First-principles data

With r2SCAN, we obtain for antifluorite K2O [Fm-3m] a density of 2.43 g/cm³ and a cohesive energy of 2.68 eV/atom. As measured, K2O (Fm-3m) has a density of 2.32 g/cm³ (CaF2 type) and a cohesive energy of 2.72 eV per atom (heats of formation).
Calculations on orthorhombic BeLu₂S₄ [Pnma, #62] with r2SCAN yield a shear modulus of 38 GPa and a Young's modulus of 99 GPa.
Calculations on the (112) surface of Lu2MgPtO6 [P21/c] with r2SCAN yield a surface energy of 1.7 J/m2.
With r2SCAN, we obtain for trigonal Hf₂Sc₆KN₉ [P-3m1, #164] a formation energy of -2.0 eV/atom.
Calculations on cubic double perovskite OsScBa₂O₆ with r2SCAN yield a formation energy of -2.8 eV/atom.
Calculations on t-hafnium oxide with HSE06 yield a calculated least direct gap of 6.45 eV. When HfO2 (phase not stated) is measured, the smallest direct gap is 5.9 eV.
Calculations on a (100) slab of cubic calcium metatantalate [Pm-3, #200] with r2SCAN yield a surface energy of 1.3 J/m2.
Calculations on GeAs [Cmc21] with r2SCAN yield a formation energy of -0.1 eV/atom.
With r2SCAN+rVV10, we obtain for a (100) slab of orthorhombic AlHg₂CuTe₄ [Pmn2₁, #31] a surface energy of 0.3 J/m2.
With r2SCAN+rVV10, we obtain for rhombohedral Bi₁₁Te₁₀Se₄Cl₆ [R-3m, #166] a formation energy of -0.5 eV/atom.
With r2SCAN, we obtain for tetragonal GaBe₂Cu₂Ni [I4/mmm, #139] a shear modulus of 69 GPa and a Young's modulus of 178 GPa.
Calculations on cubic Al₂Ca₃Si₃O₁₂ [Ia-3d, #230] (ion: Mn4+) with a hybrid's calculation of manganese's light (HSE06 ΔSCF on r2SCAN+U's structure, scaled to measurement) yield an energy of Mn⁴⁺'s ²E line of 1.82 eV.